Simulation summary

ordered W0.5Mo0.5SeTe (space group Cm, No. 8), -1.2% axial strain in the [010] direction | rev-vdW-DF2 | average electron effective mass: 0.50 mₑ
Ba2RuNbO6 (space group P4/mmm, No. 123), +2% axial strain in the [110] direction | r2SCAN | mean transverse strain ε_trans: -0.515 %
WO3 (space group P4/nmm), -4.5% biaxial strain in the (110) plane | PBE (remark: without LO-TO splitting) | ω_max(Γ): 1156 cm⁻¹
2H-SnS2 (space group P-3m1, No. 164) | PBE0 | calculated Eg: 2.68 eV; vs measured: band gap 2.25 eV (2H polytype, hexagonal layered, single crystal, 300 K, FTIR optical absorption)